Simulation summary

Calculations on Zr3S2Se2Te2 (space group C2) with vdW-DF-cx (remark: doubtful: it includes the strain energy of another functional's geometry) yield a ΔHf of -1.29 eV atom⁻¹.
With PBEsol+D3(BJ), we obtain for InAl3O6 (space group No. 8) (remark: doubtful: it includes the strain energy of another functional's geometry) a ΔHf of -2.66 eV atom⁻¹.
Calculations on K2PtSi2 (space group P-3m1) with r2SCAN yield a ΔHf of -0.07 eV atom⁻¹.
With r2SCAN, we obtain for SiCO4 (space group No. 20) (remark: doubtful: it includes the strain energy of another functional's geometry) a ΔHf of -1.97 eV atom⁻¹.
With MACE-MPA-0 (machine-learned potential), we obtain for Sc3InO6 (space group No. 146) a ΔHf of -3.18 eV atom⁻¹.
With PBEsol, we obtain for Si2CGe (space group P3m1) a ΔHf of 0.34 eV atom⁻¹.
With PBEsol, we obtain for Al2In2AsSb3 (space group No. 35) a ΔHf of -0.12 eV atom⁻¹.
Calculations on Ba2HfO4 (space group No. 139) with PW91 (remark: doubtful: it includes the strain energy of another functional's geometry) yield a ΔHf of -3.24 eV atom⁻¹.
Calculations on Ta2NbAlCN3 (space group No. 25) with r2SCAN yield a ΔHf of -0.96 eV atom⁻¹.
Calculations on GeBi2Sb2Te7 (space group No. 156) with rev-vdW-DF2 yield a ΔHf of -0.16 eV atom⁻¹.
With LDA, we obtain for WHfSe4 (space group Cm) (remark: doubtful: it includes the strain energy of another functional's geometry) a ΔHf of -0.79 eV atom⁻¹.
In the lab, CuSe2 (Pnnm) shows a formation enthalpy of -43.1 kJ/mol (at 298 K, by calorimetry). With PBE, we obtain for krutaite (CuSe2) (remark: doubtful: it includes the strain energy of another functional's geometry) a ΔHf of 0.04 eV atom⁻¹.
Calculations on BiCrO3 (space group No. 155) with PBEsol yield a ΔHf of -1.43 eV atom⁻¹.
Calculations on HfTiN2 (space group P4/mmm) with PBEsol yield a ΔHf of -1.94 eV atom⁻¹.
Calculations on Zn8SeS3Te4 (space group No. 119) with PBEsol yield a ΔHf of -0.53 eV atom⁻¹.
With PBE+D3(BJ), we obtain for a free-standing 2D crystal of HfSSe (space group No. 12) (1 ML) a ΔHf of -1.42 eV atom⁻¹.